Computed values

compound & space group & system & method & remark & result & experiment \\
\hline
RuIrNiCu & Pmm2 & -0.5% uniaxial strain along [100] & PBE & doubtful & mean transverse normal strain 0.144 % & - \\
GaLu$_3$O$_6$ & Cm & - & HSE06@PBE & - & theoretical E$_{gap}$ 4.63 eV & - \\
InBAs2 & R3m & - & PBEsol & - & V/N 20.4 Å3/atom & - \\
Mo$_3$Mn$_3$Sn$_2$ & Pm & - & MACE-MPA-0 (machine-learned potential) & - & lowest zone-center optical phonon frequency (negative if imaginary) 76.12 cm-1 & - \\
CdFeSeTe & R3m & - & PBE & not the ground state & theoretical E$_{gap}$ 0.00 eV & - \\
FePdNi & Imm2 & -3% uniaxial strain along [010], other dimensions held & PBEsol & - & net magnetic moment μ 1.23 μB per atom & - \\
SrAl$_2$HfO$_6$ & P4/mmm & - & PBEsol & - & m$_e$* 0.55 m₀ & - \\
BaCaNb$_2$O$_6$ & P4/mmm & - & r²SCAN & without LO-TO splitting & maximum zone-center phonon frequency (no LO-TO splitting) 672 cm-1 & - \\
Ga$_3$AlPAs$_3$ & R3m & +2% biaxial strain in the (0001) plane, other dimensions held & PBEsol & - & m$_e$* 0.05 m₀ & - \\
CuS & P4$_2$/mmc & -3% uniaxial strain along [110] & MACE-MPA-0 (machine-learned potential) & - & V/N 17.9 Å3/atom & unstrained CuS (P63/mmc): volume = 16.82 Å³/atom (55 K, diffraction) \\
Hg$_2$PCl & P3m1 & - & PET-MAD-S 1.6 (machine-learned potential) & - & ΔE$_f$ -0.20 eV per atom & - \\
α-Si$_3$N$_4$ & P31c & - & MACE-MPA-0 (machine-learned potential) & - & V/N 10.6 Å3/atom & volume = 10.49 Å³/atom (diffraction) \\